Calculated properties

rutile SnO2 (space group P42/mnm) by GGA-PBE (remark: without LO-TO splitting) → highest zone-center phonon frequency 705 cm⁻¹ [experimental value: highest zone-centre phonon 782 cm⁻¹ (rutile, single crystal, B2g)]
alpha-Sn (space group Fd-3m) by LAK (remark: without LO-TO splitting) → highest zone-center phonon frequency 179 cm⁻¹ [experimental value: Sn (diamond cubic (alpha-Sn), Fd-3m): highest zone-centre phonon 198 cm⁻¹ (film, 300 K, Raman spectroscopy)]